formula & space group & case & theory & remark & result & experiment \\
\hline
NiCu3 intermetallic & Pmmm & - & PBEsol & - & average electron speed at the Fermi level 5.056 10⁵ m/s & - \\
(100) ordered In0.75Ga0.25Te surface & I-42m & film 12.3 angstroms in thickness & r2SCAN & doubtful: it includes the strain energy of another functional's geometry & E_surf 0.13 J m⁻² & - \\
(11-20) CoZnAsBr surface & R3m & film 7.0 angstroms in thickness & PBEsol & - & avg. NN distance r_NN 2.341 Å; film thickness measured between the outermost atomic centers 5.319 Å; smallest interatomic separation 2.223 Å & - \\
willemite-II Si3N4 & - & neutral interstitial nitrogen (N_{i}), nitrogen-rich, 56 atoms/cell & SevenNet-l3i5 (machine-learned potential) & - & E_form 4.47 eV & - \\
CoSe & P63/mmc & - & LDA & - & N(E) within ~0.2 eV of E_F 0.925 states/eV per atom & - \\
Nb3Ga2 intermetallic & P4/mbm & neutral niobium-site vacancy (VNb) (6-fold site), 30-atom host supercell & r2SCAN & - & avg. 1NN radial relaxation around the defect (+ outward, − inward) -0.180 Å; max. displacement of host atoms 0.305 Å & - \\
Cd2Zn2TeSe3 & R3m & - & MACE-MPA-0+D3(BJ) (machine-learned potential) & - & elastic stiffness coefficient c44 11.68 GPa; highest Γ-point phonon frequency of the simulation cell 218.7 cm-1; ν (Hill average) 0.363; longitudinal wave speed c_L in a polycrystal 3.482 km s⁻¹; transverse sound velocity v_t of the polycrystalline aggregate 1.615 km s⁻¹; Debye temperature Θ_D from the average sound velocity 180.2 K & - \\
(001) Ag surface & Fm-3m & film 6.1 angstroms in thickness & PBEsol & - & avg. NN distance r_NN 2.845 Å; film thickness measured between the outermost atomic centers 3.995 Å; smallest interatomic separation 2.845 Å & - \\
TiPd2Ag intermetallic & Pmmn & (100) surface plane, film 6.9 angstroms in thickness & EAM (force field) & - & E_surf 1.32 J m⁻² & - \\
thallium gallium telluride TlGaTe2 & I4/mcm & germanium incorporated on the gallium sublattice (GeGa), 1 out of 8 & r2SCAN & - & a-axis length 8.584 Å; lattice constant c 6.902 Å; avg. dopant–NN distance (4 neighbors) 2.724 Å; ΔV/V (per-atom volumes) 0.060 % & - \\
fcc Pd & - & - & LDA & - & average volume per atom 14.2 Å³/atom & volume 14.75 Å³/atom (diffraction) \\
TiMoTe4 & P-6m2 & - & LDA & - & formation energy per atom -0.45 eV per atom & - \\
HfSSe & P3m1 & Br substituting for S, 1 in 9 & PBE+D3(BJ) & - & a-axis length 3.652 Å; lattice constant c 5.998 Å; avg. dopant–NN distance (3 neighbors) 2.784 Å; ΔV/V (per-atom volumes) 0.963 % & - \\
PdPtCd4MgZn & Fmm2 & - & PBE & - & N(E) within ~0.4 eV of E_F 0.366 states/eV per atom; PdPtCd4Zn2–PdPtCd4Mg2 mixing energy (Pmm2 endmembers as reference) -2.753 meV per atom & - \\
Sn2GeS2Se4 & - & arsenic incorporated on the selenium sublattice (AsSe) (site 1 of 4) in a sheet, 12.5% As-doped & PBEsol & doubtful & workfunction 4.88 eV & - \\
galena (PbS) & Fm-3m & (110) surface, 8.5 Å film & HSE06 & - & E_vac − E_VBM 5.13 eV & PbS (Fm-3m): ionisation energy 5 eV (photoemission threshold) \\
NaCl-type NaBr & - & - & HSE06@PBE & - & calculated width of the largest electronic gap close to E_F 5.351 eV; calculated E_gap (HOMO-LUMO) 5.351 eV & band gap 7.1 eV \\
SnCdSeTe & R3m & neutral tin-site vacancy (VSn), relative to the pure elements, supercell of 28 atoms & PBEsol & - & E_form 0.64 eV & - \\
Sn2GeZnO4 & Pm & - & optB88-vdW & - & conduction-band effective mass 0.57 m₀ & - \\
Ta3Nb3C5N & Pm & - & MACE-MPA-0 (machine-learned potential) & - & Debye temperature Θ_D from the average sound velocity 401.7 K & - \\
(10-10) wurtzite GaSb surface & - & film 14.9 angstroms in thickness & LDA & doubtful: it includes the strain energy of another functional's geometry & E_surf 0.54 J m⁻² & - \\
L11 PtCu & R-3m & - & PBEsol & - & N(E) within ~0.4 eV of E_F 0.515 states/eV per atom & - \\
(001) rock salt GdN surface & - & film 7.3 angstroms in thickness & LDA & - & E_surf 1.14 J m⁻² & - \\
PtCuAl4 intermetallic & R-3m & - & r2SCAN & - & N(E) within ~0.4 eV of E_F 0.335 states/eV per atom & - \\
Li4Cl3F & Pm-3m & - & PBEsol & - & direction-averaged optical dielectric constant 2.838; directionally averaged long-wavelength refractive index 1.685; double refraction (n_e − n_o) 0.000 & - \\
ilmenite CdSnO3 & R-3 & (11-20) surface, 8.2 Å film & PBE0@PBE & - & calculated direct gap E_g,dir 3.323 eV & bulk CdSnO3 (ilmenite, R-3): band gap 3.07 eV \\
α-quartz GeO2 & P3121 & - & PBE+D3(BJ) & - & calculated direct gap E_g,dir 3.491 eV & band gap 6.6 eV (hexagonal, quartz type) \\
TiSiC2 & P63mc & - & PBEsol & doubtful: it includes the strain energy of another functional's geometry & formation energy per atom -0.09 eV per atom & - \\
tungsten nitride WN & P63mc & (10-10) surface plane, film 7.5 angstroms in thickness & PBE & - & workfunction 4.32 eV & WN (phase not stated): work function 5 eV (capacitor top electrode material) \\
SnGeSi2O8 & C2 & - & mBJ & - & calculated band gap E_g 5.51 eV & - \\
(001) rock salt RbF surface & Fm-3m & film 17.2 angstroms in thickness & AM05 & - & E_surf 0.18 J m⁻² & - \\
Nb2MoSi6 & C222 & (001) surface, 13.1 Å film & r2SCAN & - & avg. NN distance r_NN 2.548 Å; film thickness measured between the outermost atomic centers 10.89 Å; smallest interatomic separation 2.530 Å & - \\